First-principles data

HISS gives V₂MoCr (Cmmm) (remark: doubtful: it relaxed to a cell whose proportions differ from the given one's by over 8%) a mean atomic volume of 12.9 Å³ per atom.

PET-MAD-S 1.6 (machine-learned potential) gives Hf₃Mo (Immm) a mean atomic volume of 20.4 Å³ per atom.

r²SCAN gives ZrPt (Pmma) a mean atomic volume of 18.2 Å³ per atom. In experiments on ZrPt (Pm-3m), the volume is 18.13 Å³/atom (diffraction).

MACE-MPA-0 (machine-learned potential) predicts that CuAlSnTe₄ (I-4) has a mean atomic volume of 32.2 Å³ per atom.

EAM (force field) predicts that D022 TaPd₃ (I4/mmm) has a mean atomic volume of 15.7 Å³ per atom. In experiments on it, the volume is 15.01 Å³/atom (diffraction).

vdW-DF3-opt2 predicts that CsIF6 (R-3) (+2% biaxial strain in the (10-10) plane) has a mean atomic volume of 18.9 Å³ per atom.

GGA-PBEsol gives WTiSiGe₃ (Amm2) a mean atomic volume of 14.8 Å³ per atom.

r²SCAN predicts that Nb3Mo2WRu3Ni3 (P-1) has a mean atomic volume of 14.3 Å³ per atom.

rev-vdW-DF2 predicts that Y₂HfP₃ (P-3m1) has a mean atomic volume of 20.6 Å³ per atom.

GGA-PBEsol predicts that In₂GaAl₃As₆ (P-4m2) has a mean atomic volume of 24.5 Å³ per atom.

optB88-vdW predicts that LaTi₂Al₄ (I4/mmm) has a mean atomic volume of 19.4 Å³ per atom.

r²SCAN gives ScGaAlN₃ (Imm2) (at 5 GPa) a mean atomic volume of 9.5 Å³ per atom.

GGA-PBEsol gives RbSrMg₄ (F-43m) a mean atomic volume of 32.6 Å³ per atom.

GGA-PBEsol gives Sc3InO (Pm-3m) a mean atomic volume of 17.0 Å³ per atom.

r2SCAN+D3(BJ) gives HfSnS₄ (P-3m1) a mean atomic volume of 22.6 Å³ per atom.

LDA gives HfGe2 (Cmcm) (-4.5% biaxial strain in the (010) plane) a mean atomic volume of 16.2 Å³ per atom. As measured, unstrained HfGe2 (Cmcm) has a volume of 18.03 Å³/atom (diffraction).

LDA predicts that MgYPt2Al2 (P-3m1) has a mean atomic volume of 17.4 Å³ per atom.

rSCAN predicts that Na₂SnGeCl₆ (R3) has a mean atomic volume of 30.0 Å³ per atom.

LDA gives Ta₃Zr₂CN₄ (P3m1) a mean atomic volume of 11.1 Å³ per atom.

PET-MAD-S 1.6 (machine-learned potential) gives cristobalite-type aluminum orthophosphate (I-4) a mean atomic volume of 15.5 Å³ per atom. Experiment gives AlPO4 (P3121) a volume of 12.86 Å³/atom (diffraction).

r²SCAN predicts that LaScO₃ (lanthanum scandium oxide) (P-6m2) has a mean atomic volume of 18.6 Å³ per atom. Measurements on LaScO3 (Pnma) find a volume of 13.31 Å³/atom (diffraction).

GGA-PBEsol gives TaWMo₂N₄ (P-3m1) (at 3 GPa) a mean atomic volume of 10.0 Å³ per atom.

r²SCAN gives BaCa₃Pd (I4mm) a mean atomic volume of 39.9 Å³ per atom.

PET-MAD-S 1.6 (machine-learned potential) gives HfNb3PtIn (P1) a mean atomic volume of 18.4 Å³ per atom.

GGA-PBEsol gives CdSc₃O (Pm-3m) a mean atomic volume of 16.9 Å³ per atom.

GGA-PBEsol gives LiCuS (P6₃/mmc) a mean atomic volume of 14.4 Å³ per atom.

SevenNet-l3i5 (machine-learned potential) predicts that CsK₂OCl (P4/mbm) has a mean atomic volume of 31.7 Å³ per atom.

PET-MAD-S 1.6 (machine-learned potential) gives Fr₂ScInI₆ (Fm-3m) a mean atomic volume of 47.3 Å³ per atom.

MS-B86bl predicts that MgLaCu₂ (P6₃/mmc) has a mean atomic volume of 20.9 Å³ per atom.

LAK gives Ba₃OS₂ (P-3m1) a mean atomic volume of 29.5 Å³ per atom.

GGA-PBEsol gives tetragonal hafnium dioxide a mean atomic volume of 11.0 Å³ per atom. In experiments on HfO2 (P21/c), the volume is 11.53 Å³/atom (diffraction).

GGA-PBEsol gives Li₃NbS₃Te (R3m) ((0001) plane strained biaxially by -2%) a mean atomic volume of 28.1 Å³ per atom.